DFT results

We ran DFT (r2SCAN) on AgCuF3 (silver copper fluoride) [P2_1/c, No. 14] and found that its gap slope with pressure is -34.1 meV/GPa, its calculated gap slope with log volume is 2.37 eV, its calculated least direct gap slope with log volume is 2.48 eV, its log moment slope with log volume is 0.06 and its hydrostatic bulk modulus is 69.5 GPa.
When Fe2AlO4 (iron aluminum oxide) [I-4m2, No. 119] is calculated with r2SCAN+U, the gap slope with pressure is 1.2 meV/GPa, the calculated gap slope with log volume is -0.24 eV, the calculated least direct gap slope with log volume is -0.29 eV, the log moment slope with log volume is 0.05 and the hydrostatic bulk modulus is 208 GPa.
When paraelectric hexagonal yttrium manganite is calculated with r2SCAN+U, the gap slope with pressure is 8.9 meV/GPa, the calculated gap slope with log volume is -1.52 eV, the calculated least direct gap slope with log volume is -2.18 eV, the log moment slope with log volume is 0.29 and the hydrostatic bulk modulus is 171 GPa.
We ran r2SCAN+rVV10 on BSeF [P3m1] and found that its gap slope with pressure is 1.7 meV/GPa, its calculated gap slope with log volume is -0.04 eV, its calculated least direct gap slope with log volume is -1.42 eV and its hydrostatic bulk modulus is 24.4 GPa.
When CuK2O7P2 [Pnma, No. 62] is calculated with DFT (r2SCAN), the gap slope with pressure is 11.4 meV/GPa, the calculated gap slope with log volume is -0.35 eV, the calculated least direct gap slope with log volume is -0.38 eV, the log moment slope with log volume is 0.00 and the hydrostatic bulk modulus is 30.4 GPa.
When Ca3PbI8 (calcium lead iodide) [R-3m, No. 166] is calculated with r2SCAN+rVV10, the gap slope with pressure is -85.3 meV/GPa, the calculated gap slope with log volume is 1.16 eV, the calculated least direct gap slope with log volume is 0.69 eV and the hydrostatic bulk modulus is 13.6 GPa.
We ran DFT (r2SCAN) on Nb2Rh2GaSb (niobium rhodium gallium antimonide) [I-42d, No. 122] and found that its gap slope with pressure is -2.2 meV/GPa, its calculated gap slope with log volume is 0.39 eV, its calculated least direct gap slope with log volume is 0.39 eV and its hydrostatic bulk modulus is 175 GPa.
We ran r2SCAN+rVV10 on alpha-tin selenide [Pnma, No. 62] and found that its gap slope with pressure is -98.4 meV/GPa, its calculated gap slope with log volume is 2.83 eV, its calculated least direct gap slope with log volume is 4.38 eV and its hydrostatic bulk modulus is 28.8 GPa. Measurements on it find a bulk modulus of 31.1 GPa (alpha-SnSe, GeS type, orthorhombic Pnma, synchrotron powder XRD in DAC).
We ran r2SCAN+rVV10 on RbBi3S5 (rubidium bismuth sulfide) [Pnma, No. 62] and found that its gap slope with pressure is 4.3 meV/GPa, its calculated gap slope with log volume is -0.15 eV, its calculated least direct gap slope with log volume is 0.14 eV and its hydrostatic bulk modulus is 35.2 GPa.
We ran r2SCAN+rVV10 on 2H-MoSe2 [P63/mmc] and found that its gap slope with pressure is -108 meV/GPa, its calculated gap slope with log volume is 3.62 eV, its calculated least direct gap slope with log volume is -0.50 eV and its hydrostatic bulk modulus is 33.6 GPa. When it is measured, the bulk modulus is 45.7 GPa.
We ran DFT (r2SCAN) on Ba3Sr4Sn4 [Immm] and found that its gap slope with pressure is -45.9 meV/GPa, its calculated gap slope with log volume is 1.18 eV, its calculated least direct gap slope with log volume is -0.43 eV and its hydrostatic bulk modulus is 25.8 GPa.
When Fr2HgF4 (francium mercury fluoride) [I4/mmm, No. 139] is calculated with DFT (r2SCAN), the gap slope with pressure is -86.6 meV/GPa, the calculated gap slope with log volume is 2.76 eV, the calculated least direct gap slope with log volume is -0.34 eV and the hydrostatic bulk modulus is 31.8 GPa.
When Rb7NaSi8 (rubidium sodium silicide) [Pa-3, No. 205] is calculated with DFT (r2SCAN), the gap slope with pressure is 139 meV/GPa, the calculated gap slope with log volume is -2.22 eV, the calculated least direct gap slope with log volume is -2.38 eV and the hydrostatic bulk modulus is 16.0 GPa.
When Bi2(SeO3)3 (bismuth selenite) [P2_1/c, No. 14] is calculated with DFT (r2SCAN), the gap slope with pressure is 17.6 meV/GPa, the calculated gap slope with log volume is -0.49 eV, the calculated least direct gap slope with log volume is 1.15 eV and the hydrostatic bulk modulus is 27.9 GPa.
We ran DFT (r2SCAN) on Sr2PdZrO6 (strontium palladium zirconium oxide) [P2_1/c, No. 14] and found that its gap slope with pressure is 22.7 meV/GPa, its calculated gap slope with log volume is -3.85 eV, its calculated least direct gap slope with log volume is -3.81 eV and its hydrostatic bulk modulus is 170 GPa.
We ran r2SCAN+U on NiTiF6 (nickel titanium fluoride) [Fm-3m, No. 225] and found that its gap slope with pressure is -26.9 meV/GPa, its calculated gap slope with log volume is 2.65 eV, its calculated least direct gap slope with log volume is 2.65 eV, its log moment slope with log volume is 0.00 and its hydrostatic bulk modulus is 98.3 GPa.